Computed values

A sheet of In2SeS (+1% biaxial strain in its plane) was studied in HSE06@PBE, where its calculated minimum direct band gap equals 2.167 eV.
Within GFN1-xTB (tight binding), Ge3Si7 (Cm) is found to have a calculated minimum direct band gap of 0.726 eV.
Within GLLB-SC, monoclinic HfSi₂N₄ (Cc, no. 9) (at 2 GPa) is found to have a calculated minimum direct band gap of 3.959 eV.
Within HSE06@PBE, h-BN (P63/mmc) (+2% uniaxial strain along [11-20]) is found to have a calculated minimum direct band gap of 4.789 eV. Experiment gives BN (hexagonal (layered), P63/mmc) a smallest direct gap of 6.42 eV (film, 300 K, photocurrent excitation spectroscopy).
trigonal InGa₃N₄ (P3m1, no. 156) ([0001] axis strained uniaxially by -2%) was studied in HSE06@PBE, where its calculated minimum direct band gap equals 2.003 eV. As measured, InGa3N4 (alloy, P63mc) has a band gap of 2.55 eV (film, 105 nm, 295 K, optical transmission).
YNbO4 (P-4m2) (at 6 GPa) was studied in GW (G0W0@PBE), where its calculated minimum direct band gap equals 3.162 eV. As measured, YNbO4 (C2/c) at ambient pressure has an optical gap of 4.1 eV (absorbance spectrum).
Within DFT (PBEsol), 4H-zinc(II) sulfide is found to have a calculated minimum direct band gap of 2.041 eV. Measurements on ZnS (P63mc) find a band gap of 3.85 eV (4H).
Within DFT (PBE), cubic perovskite rubidium cadmium trifluoride (applied [001]–[110] shear of +1.5%) is found to have a calculated minimum direct band gap of 4.722 eV.
Within DFT (PBEsol), hexagonal K₅CuSe₃ (P-62m, no. 189) (under biaxial strain of +1.5% in the (0001) plane, other dimensions fixed) is found to have a calculated minimum direct band gap of 0.615 eV.
Within HSE06 hybrid DFT, trigonal CdZnTe₂ (P3m1, no. 156) (biaxially strained by +3% in the (0001) plane) is found to have a calculated minimum direct band gap of 1.611 eV.
Within PBE0, zinc-blende SiGe (F-43m) is found to have a calculated minimum direct band gap of 3.280 eV.
Within HSE06@PBE, cubic BaSrZrSnO₆ (F-43m, no. 216) is found to have a calculated minimum direct band gap of 6.123 eV.
An atomically thin sheet of Sn₃S₂Se₄ (in-plane εxx = εyy = +0.8%) was studied in PBEsol+SOC, where its calculated minimum direct band gap equals 0.853 eV.
Pb3Zr2TiO9 (Pm) was studied in optB86b-vdW, where its calculated minimum direct band gap equals 2.798 eV.
Within HSE06@PBE, rhombohedral Zn₂SnGeO₆ (R3, no. 146) (biaxially strained by +3% in the (0001) plane) is found to have a calculated minimum direct band gap of 2.575 eV.
Within HSE06@PBE, an atomically thin sheet of Ga₂SeS is found to have a calculated minimum direct band gap of 2.976 eV.
alpha-gallium(III) nitride (biaxially strained by -1.2% in the (11-20) plane) was studied in PBE0@PBE, where its calculated minimum direct band gap equals 3.687 eV. Experimentally, unstrained GaN (2H, P63mc) has a band gap of 3.39 eV (direct).
An atomically thin sheet of indium monosulfide (in-plane uniaxial ε = -0.8%, ⊥ shortest lattice translation) was studied in PBE+D2, where its calculated minimum direct band gap equals 1.833 eV.
monoclinic AlInN₂ (C2/m, no. 12) was studied in HSE06 hybrid DFT, where its calculated minimum direct band gap equals 3.145 eV. When Al0.5In0.5N (alloy, wurtzite, P63mc) is measured, the optical gap is 2.56 eV (film, sputtered on sapphire, degenerate n-type 10^20-10^21 cm-3, Burstein-Moss shifted).
trigonal WMoTe₄ (P-3m1, no. 164) (biaxially strained by +0.75% in the (0001) plane) was studied in HSE06@PBE, where its calculated minimum direct band gap equals 1.386 eV.
Within DFT (PBE), CuAu-I GaAlAs₂ (biaxially strained by +1% in the (001) plane) is found to have a calculated minimum direct band gap of 0.749 eV.
Within GW (G0W0@PBEsol), wurtzite indium(III) phosphide (P6₃mc, no. 186) (under uniaxial strain of +1.6% in the [1-100] direction, other dimensions fixed) is found to have a calculated minimum direct band gap of 1.079 eV. In experiments on InP (P63mc), the band gap is 1.42 eV (nanostructure, 300 K, photoluminescence).
trigonal sulphur (P3₂21, no. 154) was studied in HSE06@PBE, where its calculated minimum direct band gap equals 3.665 eV.
Within HSE06@PBE, tetragonal SnZnO₂ (P4mm, no. 99) (at 4 GPa) is found to have a calculated minimum direct band gap of 1.559 eV.
rhombohedral Cs₂Pb₂Br₃Cl₃ (R-3m, no. 166) (biaxially strained by +2% in the (0001) plane) was studied in HSE06@PBE, where its calculated minimum direct band gap equals 2.194 eV. Experiment gives unstrained CsPbBr1.5Cl1.5 (alloy, Pnma) a band gap of 2.6 eV (diffuse reflectance).
Within optB86b-vdW, Mg2ZrTiS6 (R3) (-1% uniaxial strain along [11-20]) is found to have a calculated minimum direct band gap of 1.322 eV.
Within revTPSS, a sheet of WMoSe4 is found to have a calculated minimum direct band gap of 1.478 eV.
ZnSiO3 (R32) was studied in HSE06@PBE, where its calculated minimum direct band gap equals 5.713 eV.
Na2O (Fm-3m) (-1.2% uniaxial strain along [111]) was studied in B3LYP, where its calculated minimum direct band gap equals 3.715 eV.
Within mBJ, BiScAl2O6 (I-42m) is found to have a calculated minimum direct band gap of 3.600 eV.
Within HSE06 hybrid DFT, GeSi2 (Cm) (+1.5% uniaxial strain along [001]) is found to have a calculated minimum direct band gap of 1.122 eV.
Within rev-vdW-DF2, γ-GeTe (Pnma) (remark: doubtful) is found to have a calculated minimum direct band gap of 0.486 eV.